Task: estimate the r²SCAN result for In2Al2PAs3 (P-4m2) (remark: without LO-TO splitting).
Answer: top optical phonon 375 cm-1

Task: estimate the BEEF-vdW result for tungsten vanadium carbide (W₃VC₄) (Pmm2).
Answer: energy of formation -0.16 eV/atom

Q: What does r2SCAN+rVV10 give for GaAl3SeTe5 (Pm)?
A: The lowest optical phonon at the zone centre (negative if imaginary) is 19.88 cm⁻¹.

Task: estimate the PBEsol result for Nb₅MoCN₅ (P3m1).
Answer: density of states within about 0.4 eV of the Fermi level 0.258 states/eV per atom, shear modulus (Hill average) 215.8 GPa, Young's modulus (Hill average) 532.9 GPa, elastic constant C11 604.5 GPa, elastic constant C12 197.2 GPa and elastic constant C13 155.8 GPa

Task: estimate the MACE-MPA-0 (machine-learned potential) result for cesium silver copper telluride (Cs₂AgCuTe₂) (Amm2).
Answer: highest zone-centre vibration of the computed cell 170.3 cm⁻¹

Task: estimate the PET-OMAD-S (machine-learned potential) result for MgZn₂S₂Te (Imm2) (-2.4% [100] uniaxial strain).
Answer: mean lattice thermal conductivity at 300 K 8.692 W/(m K) and mean lattice thermal conductivity at 300 K with a single isotope of each element 9.041 W/(m K)

Task: estimate the r2SCAN+rVV10 result for rock-salt SnSb (Fm-3m).
Answer: density of states within about 0.4 eV of the Fermi level 0.386 states/eV per atom

Task: estimate the GAM result for yttrium scandium vanadium oxide (YScV₂O₈) (I-4m2).
Answer: energy of formation -2.56 eV/atom

Task: estimate the r²SCAN result for Co₂AgGa₂ intermetallic (P-3m1) (remark: without LO-TO splitting).
Answer: top optical phonon 281 cm-1

Task: estimate the HSEsol result for magnesium cadmium mercury sulfide (MgCdHg₂S₄) (Pm).
Answer: mean electron mass 0.15 m_e

Q: What does HSEsol+SOC give for ordered Mg₀.₅Zn₀.₅Te (I-42d) ((110) biaxial strain, ε = +0.5%)?
A: The lowest optical phonon at the zone centre (negative if imaginary) is 55.84 cm⁻¹.

Q: What does WC give for barium zirconium lead oxide (Ba₂ZrPbO₆) (Fm-3m) (-1% [111] uniaxial strain)?
A: The energy relative to the unstrained cell is 0.918 meV/atom and the uniaxial stress, positive in tension is -1.928 GPa.

Q: What does PBEsol give for barium calcium cadmium telluride (BaCaCdTe₃) (Cmcm)?
A: The hole mass (harmonic mean over directions) is 0.328 m_e.

Task: estimate the CAM-B3LYP result for InGaSSe (P3m1) ((0001) biaxial strain, ε = +0.75%).
Answer: calculated band gap 3.68 eV

Task: estimate the WC result for lithium indium telluride (LiInTe₂) (P3m1).
Answer: volume 29.2 Å³/atom

Q: What does r²SCAN give for beryllium mercury magnesium telluride (BeHgMgTe₃) (Imm2)?
A: The hole mass (harmonic mean over directions) is 0.286 m_e.

Task: estimate the HSE06 result for NaCl-type CdS (+1% axial strain along [110] at fixed cross-section).
Answer: calculated smallest direct gap 2.623 eV
Measurements on unstrained CdS (P63mc) find a band gap of 2.41 eV.

Q: What does PET-MAD-S 1.6 (machine-learned potential) give for calcium titanium nitride (CaTiN₂) (P4/nmm)?
A: The volume is 13.5 Å³/atom.
In the lab, CaTiN2 (Pmmn) shows a volume of 13.41 Å³/atom (293 K, diffraction).

Task: estimate the SevenNet-0 (machine-learned potential) result for CdBeSSe (Pmn2₁) ((001) biaxial strain, ε = +2.4%).
Answer: energy relative to the unstrained cell 8.071 meV/atom and mean in-plane stress, positive in tension 2.466 GPa

Task: estimate the PBEsol result for AgIn₂PSe₂ (I-4m2) ((001) biaxial strain, ε = -0.5%).
Answer: volume 26.6 Å³/atom

Task: estimate the LAK result for tin lead telluride (SnPb₅Te₆) (P-31m).
Answer: volume 37.7 Å³/atom

Q: What does SevenNet-l3i5 (machine-learned potential) give for PdGeSe₄ (P2/m) (remark: doubtful: it includes the strain energy of another functional's geometry)?
A: The energy of formation is -0.22 eV/atom.

Task: estimate the MS0 result for 4H-SiC (P6₃mc) (under 15 GPa pressure).
Answer: volume 9.8 Å³/atom
Experiment gives SiC (R3m) at ambient pressure a volume of 10.35 Å³/atom (diffraction).

Task: estimate the PBEsol result for RbAlMo2O8 (P-3m1).
Answer: static permittivity 6.7

Task: estimate the r2SCAN+rVV10 result for copper chromium sulfide (Cu₂CrS₄) (P-42m) ((001) biaxial strain, ε = -2%) (remark: doubtful).
Answer: lowest optical phonon at the zone centre (negative if imaginary) 96.95 cm⁻¹

Q: What does HSE06+D3(BJ) give for SbAs₃O₄F₄ (P1)?
A: The calculated band gap is 5.12 eV.

Q: What does HSE06 give for Sn4Te5 (I4/m) (remark: without LO-TO splitting)?
A: The top optical phonon is 124 cm-1.

Q: What does PET-OMAD-S (machine-learned potential) give for alpha-SnS (Pnma) ((100) biaxial strain, ε = -2%) (remark: doubtful: it relaxed to a cell whose proportions differ from the given one's by over 8%)?
A: The mean lattice thermal conductivity at 300 K is 2.041 W/(m K) and the mean lattice thermal conductivity at 300 K with a single isotope of each element is 2.059 W/(m K).
In experiments on unstrained SnS (Pnma), the thermal conductivity is 1.23 W/(m K) (polycrystal, 295 K, less the electrons' part, laser flash).

Q: What does HSE06 give for 2H-BaNiO₃?
A: The volume is 13.2 Å³/atom.
When it is measured, the volume is 13.20 Å³/atom (diffraction).

Task: estimate the r²SCAN result for LaSeF (P-6m2).
Answer: highest zone-centre vibration of the computed cell 336.5 cm⁻¹

Q: What does HSE06 give for lanthanum zinc arsenide (LaZnAs) (P6₃/mmc)?
A: The density of states within about 0.2 eV of the Fermi level is 0.143 states/eV per atom, the shear modulus (Hill average) is 48.27 GPa, the Young's modulus (Hill average) is 119.0 GPa, the elastic constant C11 is 138.2 GPa, the elastic constant C12 is 52.67 GPa and the elastic constant C13 is 46.24 GPa.

Task: estimate the AM05 result for Ga₃PSb₂ (Pmm2) (remark: doubtful: it includes the strain energy of another functional's geometry).
Answer: energy of formation -0.17 eV/atom